Computed values

monoclinic Nb₆C₅, uniaxial strain ε = -2.4% along [100] / PET-OMat-S (machine-learned potential) / volume 12 Å³/atom [experimental value: unstrained Nb6C5 (C2/m): volume = 12.00 Å³/atom (diffraction)]
HoCoZn2P3 (Amm2) / DFT-PBE / volume 18 Å³/atom
MnCo₂NiAl₄ (Cmmm), Cmmm ordering, 71% unlike pairs / SevenNet-l3i5 (machine-learned potential) / volume 12 Å³/atom
6H-ZnSe (P6₃mc), initial symmetry P63mc / DFT-PBEsol / volume 22 Å³/atom [experimental value: ZnSe (F-43m): volume = 22.55 Å³/atom (diffraction)]
Sr₂HfMnO₆ (P4/mmm), uniaxial strain ε = -1% along [001] / PET-OMat-S (machine-learned potential) (remark: not the ground state) / volume 13 Å³/atom
TaNb2AsO10 (Pm), at 16 GPa / DFT-PBEsol / volume 12 Å³/atom
Al3NPAs (P3m1) / DFT-PBE / volume 18 Å³/atom
ZnPb₃O₄ (I4mm) / r²SCAN+rVV10 / volume 19 Å³/atom